Calculated properties

hcp Na / r2SCAN meta-GGA / phonon contribution to the basal-plane electrical resistivity at 300 K: 2.859 μΩ-cm / c-axis ρe-ph at 300 K: 2.996 μΩ-cm / electron-phonon coupling constant λ: 0.166 / electron MFP at 300 K: 49.21 nm; vs measured: Na (Im-3m): resistivity 4.35 μΩ cm (conductivity), electron–phonon coupling constant 0.16 (recommended thermodynamic lambda); Na (bcc, Im-3m): resistivity 4.7 μΩ cm (293 K)
rhombohedral KLaTe2 in R-3m / DFT (PBEsol) / elastic stiffness c33: 37.23 GPa / elastic stiffness c44: 17.34 GPa / Poisson's ratio (Hill): 0.259 / longitudinal wave velocity of the polycrystalline aggregate: 3.149 km/s / polycrystalline transverse sound velocity: 1.796 km/s / elastic Debye temperature θD: 177.3 K
rhombohedral CaCN2 in R-3m / DFT-LDA / elastic stiffness c33: 229.0 GPa / elastic stiffness c44: 0.55 GPa / Poisson's ratio (Hill): 0.425
zincblende AlAs in F-43m / DFT (PBEsol) / Voigt–Reuss–Hill shear modulus: 39.41 GPa / isotropic Young's modulus in the Voigt–Reuss–Hill (VRH) scheme: 100.1 GPa / elastic stiffness c11: 107.8 GPa / elastic stiffness c12: 54.61 GPa / elastic stiffness c44: 51.27 GPa / Poisson's ratio (Hill): 0.270; vs measured: shear modulus 42.4 GPa, Young's modulus 116 GPa, C11 119.9 GPa (zincblende), C12 57 GPa (zincblende, 298 K), C44 59.5 GPa (zinc blende, 300 K), Poisson's ratio 0.3 (zincblende)
CsCl-type LiAg in Pm-3m / DFT (PBE) (remark: without LO-TO splitting) / highest Γ-point phonon frequency: 309 cm⁻¹
tetragonal NaAlSi in P4/nmm, +2% isotropic strain within the (001) plane / DFT (PBEsol) (remark: doubtful) / phonon contribution to the basal-plane electrical resistivity at 300 K: 59.13 μΩ-cm / c-axis ρe-ph at 300 K: 1629 μΩ-cm / electron-phonon coupling constant λ: 0.324 / electron MFP at 300 K: 6.663 nm; vs measured: unstrained NaAlSi (tetragonal anti-PbFCl type, P4/nmm): resistivity 1660 μΩ cm (in the basal plane, 300 K, electrical transport), resistivity 19700 μΩ cm (along c, 300 K, electrical transport)
zinc-blende AlP in F-43m, +1% biaxial strain in the (001) plane / B3LYP / theoretical minimum vertical band gap: 4.641 eV; vs measured: unstrained AlP (zincblende, F-43m): smallest direct gap 3.62 eV (298 K)
sphalerite ZnSe / mBJ / theoretical energy band gap: 2.87 eV; vs measured: band gap 2.7 eV (p-type)
cubic Li2RhIn in F-43m / revTPSS / volume per atom: 15.1 Å3/atom
B2PSb in R3m, -3% uniaxial strain along [0001] / PBE+D3 / volume per atom: 14.4 Å3/atom
tetragonal BaO2, at a pressure of 7.5 GPa / DFT (PBEsol) (remark: doubtful) / length of lattice vector c: 6.569 angstrom; vs measured: BaO2 (C11, I4/mmm) at ambient pressure: a = 3.806, c = 6.841 Å
O3-NaScO2, +2% isotropic strain within the (0001) plane / DFT (PBE) / average electron effective mass: 1.25 m₀
CsCl-type CuY / DFT (PBE) / volume per atom: 21.1 Å3/atom
tetragonal Cd2BeSeTe2 in I-4m2 / DFT (PBE) / volume per atom: 29.1 Å3/atom
rhombohedral GaBAs2 in R3m, +1.5% [0001] uniaxial strain / DFT (PBEsol) (remark: without LO-TO splitting) / highest Γ-point phonon frequency: 623 cm⁻¹
rhombohedral Ti3Mo3Al2 in R32 / EAM (force field) (remark: without LO-TO splitting) / highest Γ-point phonon frequency: 360 cm⁻¹